Within PBEsol, GeSi2O6 [C2] (+1% biaxial strain in the (001) plane) is found to have an elastic strain energy of 0.297 meV per atom and an average of the two in-plane principal stresses (tension taken as positive) of 0.719 GPa. Within SevenNet-l3i5 (machine-learned potential), Ba₃O₉SnTi₂ [Cmmm, No. 65] is found to have an average volume per atom of 13.6 Å^3/atom. anatase-type ZrO2 [I41/amd] was studied in HSE06, where its calculated smallest direct gap equals 5.856 eV. Measurements on ZrO2 (monoclinic, P21/c) find a smallest direct gap of 5.3 eV (electron energy loss spectroscopy). Within PET-OMAD-S (machine-learned potential), InAlSb2 [R3m] is found to have a modulus of rigidity (Hill average) of 24.87 GPa, an E_VRH of 63.44 GPa, a c11 of 84.09 GPa, a c12 of 29.56 GPa, a c13 of 26.12 GPa and a c33 of 91.80 GPa. Within PBEsol, AuCrO₄Sr₂ [P4/mmm, No. 123] (remark: not the ground state) is found to have an E_f of -1.81 eV/atom. AgAuPt₂ [P2/m, No. 10] (+5.4% shear strain between [010] and [001]) was studied in PET-MAD-S 1.6 (machine-learned potential), where its elastic strain energy equals 4.743 meV per atom and its shear stress equals 1.824 GPa. Ti [Fm3̄m, No. 225] was studied in PBEsol, where its c44 equals 59.81 GPa, its Hill-averaged Poisson ratio equals 0.355, its aggregate compressional wave velocity VP equals 5.905 km s⁻¹, its transverse elastic wave velocity in the polycrystal equals 2.797 km s⁻¹ and its elastic Debye temperature θD equals 367.1 K. When Ti (P63/mmc) is measured, the Poisson's ratio is 0.321 (293 K), the longitudinal speed of sound is 5.99 km/s (298 K) and the transverse speed of sound is 3.12 km/s (commercially pure). When Ti (hcp, P63/mmc) is measured, the Debye temperature is 420 K (determined near 4 K). B2NP [R3m] (+2.4% uniaxial strain along [0001]) was studied in GFN1-xTB (tight binding), where its lowest q = 0 optical phonon frequency ν_opt (minus sign if imaginary) equals 285.3 1/cm.